Calculated properties

Compound & Symmetry & System & Theory & Remark & Result & measured \\
\hline
Ba2HfZrSe6 & P-3m1 & - & GGA-PBE & - & volume 29.0 Å³/atom & - \\
HgNa$_2$O$_2$ & #139 & +2.4% (001) biaxial strain, out-of-plane dimension fixed & GLLB-SC & doubtful & hole mass (harmonic mean over directions) 2.777 m_e & - \\
GaInSSe & #164 & (0001) plane strained biaxially by +3.6% & PET-MAD-S 1.6+D3(BJ) (machine-learned potential) & - & volume 26.5 Å³/atom & - \\
BaCO3 & R32 & - & SevenNet-l3i5 (machine-learned potential) & - & formation energy -2.25 eV/atom & BaCO3 (witherite, Pnma): formation enthalpy = -1216.3 kJ/mol (298 K) \\
Co$_2$Gd$_4$In$_5$ & #10 & - & PBE+U & - & lattice constant a 7.735 Å; lattice constant b 3.657 Å; lattice constant c 9.528 Å; β of the conventional cell 95.10 ° & - \\
Mn$_3$Sn$_2$V$_3$ & #6 & - & r²SCAN & doubtful & magnetic moment 0.85 μB/atom & - \\
O$_2$SnZn & #99 & - & PBE+D3(BJ) & - & hole mass (harmonic mean over directions) 1.166 m_e & - \\
Nb2O5 & Cmmm & +1.2% uniaxial strain along [100] & WC & - & volume 13.9 Å³/atom & unstrained Nb2O5 (C2/c): volume = 11.91 Å³/atom (diffraction) \\
AlGaInP$_3$ & #156 & under +3.6% shear between [1-100] and [0001] & GGA-PBE & - & electron effective mass 0.11 m_e & - \\
Ag$_3$Ta & #221 & -1.5% uniaxial deformation along [111] & AM05 & - & volume 17.0 Å³/atom & - \\
As$_2$BiCl$_2$V & #6 & keeping the LuVAs$_2$Cl$_2$ lattice & GGA-PBE & - & magnetic moment 0.31 μB/atom & - \\
BaSr2Hf3O9 & P-3m1 & - & GGA-PBEsol & - & formation energy -3.49 eV/atom & - \\
O$_6$PbSc$_2$Sn & #148 & - & LDA & - & lowest optical phonon at the zone centre (negative if imaginary) 64.28 cm⁻¹ & - \\
Hg2STe & P4/mmm & - & GGA-PBEsol & - & density of states within about 0.2 eV of the Fermi level 0.453 states/eV per atom; mean Fermi velocity 6.986 10⁵ m/s; energy relative to the Pmmn structure 44.98 meV/atom & - \\
1T-hafnium ditelluride & - & - & rev-vdW-DF2 & - & density of states within about 0.2 eV of the Fermi level 0.293 states/eV per atom; mean Fermi velocity 4.575 10⁵ m/s; shear modulus (Hill average) 22.08 GPa; Young's modulus (Hill average) 52.75 GPa; elastic constant C11 77.02 GPa; elastic constant C12 14.45 GPa & - \\
BaCo3Ru4O12 & Im-3 & - & PBE+U & - & lattice constant a 7.582 Å & - \\
BiInS$_2$ & #156 & keeping the AuBiS$_2$ lattice & r²SCAN & - & density of states within about 0.2 eV of the Fermi level 0.221 states/eV per atom; mean Fermi velocity 2.726 10⁵ m/s & - \\
Ge$_3$O$_4$Sn & #6 & - & LDA & doubtful: it includes the strain energy of another functional's geometry & formation energy -1.36 eV/atom & - \\
CoGePtSi & #31 & - & LAK & doubtful: it includes the strain energy of another functional's geometry & formation energy -0.28 eV/atom & - \\
titanium aluminum carbide 312 & #194 & - & GGA-PBE & - & density of states within about 0.4 eV of the Fermi level 0.331 states/eV per atom & - \\
calcite-type aluminum orthoborate & - & (0001) plane strained biaxially by +3% & GGA-PBEsol & - & volume 8.3 Å³/atom & unstrained AlBO3 (R-3c): volume = 7.91 Å³/atom (diffraction) \\
beta-PbO2 & P42/mnm & - & GGA-PBE & - & elastic constant C44 39.51 GPa; Poisson's ratio (Hill average) 0.331 & - \\
SmTe & Fm-3m & - & GGA-PBE & - & magnetic moment 2.97 μB/atom & - \\
zinc blende aluminum arsenide & - & (111) plane strained biaxially by -1% & GGA-PBE & - & calculated smallest direct gap 1.824 eV & unstrained AlAs (F-43m): smallest direct gap = 3.02 eV (300 K) \\